DFT results

- Ca3YPt8 [R3m]: r2SCAN L* 80, CIELAB a* 1, color parameter b* 2, CIE 1976 a,b chroma 2
- cubic Ca2Si: r2SCAN electron DOS effective mass 0.96 m₀, effective conduction band density of states (300 K) 2.4e+19 per cm³, gap to the next-higher conduction band 1.34 eV, hole effective mass 2.1 m₀, hole DOS effective mass 20 m₀, Nv at 300 K 2.2e+21 per cm³
- Ca4N2HBr [R-3m]: r2SCAN formation energy -1.29 eV per atom
- CaMo2O7 [P21]: HSE06 calculated direct gap Eg^dir 5.12 eV, calculated Eg (with SOC) 5.08 eV
- RbNb2PS10 [Pc]: r2SCAN atomic volume 25.0 Å³/atom; vs observed: volume = 23.65 Å³/atom (293 K, diffraction)
- LaVON [P4/nmm]: r2SCAN N(EF) 0.39 per eV per atom
- HfTaW4 [F-43m]: r2SCAN L* 80, CIELAB a* 0.00, color parameter b* -2, CIE 1976 a,b chroma 2
- ScNiSn2 [Cmcm]: r2SCAN ρλ product along the least favorable axis 30.6 ×10⁻¹⁶ Ω m²
- PmSnSbO6 [P-31c]: r2SCAN average electron effective mass 0.40 m₀
- TlAg2InCl6 [R3]: r2SCAN band gap Eg neglecting spin-orbit coupling (r2SCAN) 2.57 eV
- RuBe2 [P63/mmc]: r2SCAN magnetic moment 0.11 μB/atom
- Sc2Mg2Cu [I4/mmm]: r2SCAN bulk modulus 58 GPa
- Cs2KLuF6 [Fm-3m]: r2SCAN atomic volume 20.5 Å³/atom
- LaYW2C3 [Cm]: r2SCAN N(EF) 0.25 per eV per atom
- Sc4AsP2S [P2/m]: r2SCAN Sc 3d PDOS per atom integrated over occupied states 1.8, occupied Sc 3d band center relative to the Fermi level -3.32 eV, As 4s PDOS per atom integrated over occupied states 1.6, occupied As 4s band center relative to the Fermi level -11.29 eV, As 4p PDOS per atom integrated over occupied states 4.1, occupied As 4p band center relative to the Fermi level -3.10 eV
- CrTiV2O6 [R3]: r²SCAN+U mean Cr Bader volume 7.8 Å3, mean Ti Bader volume 7.0 Å3, mean V Bader volume 8.4 Å3, mean O Bader volume 11.6 Å3